Computed values

thortveitite-type Cd2As2O7 (C2/m), +1.5% biaxial strain in the (001) plane
functional: PBE
remark: doubtful: the differences between the cells may be largely numerical noise or rounding
electron effective mass: 0.26 m_e

RbH8InN4 (P4/n), -0.75% biaxial strain in the (001) plane
functional: PBE0@PBE
computed band-gap energy: 4.59 eV

Na₂BiNbO₆ (R3, no. 146)
functional: SevenNet-l3i5+D3(BJ) (machine-learned potential)
bulk elastic modulus: 125 GPa

rock-salt sodium bromide
functional: r2SCAN
average volume per atom: 26.1 Å³ per atom
experimental value: volume = 26.64 Å³/atom (diffraction)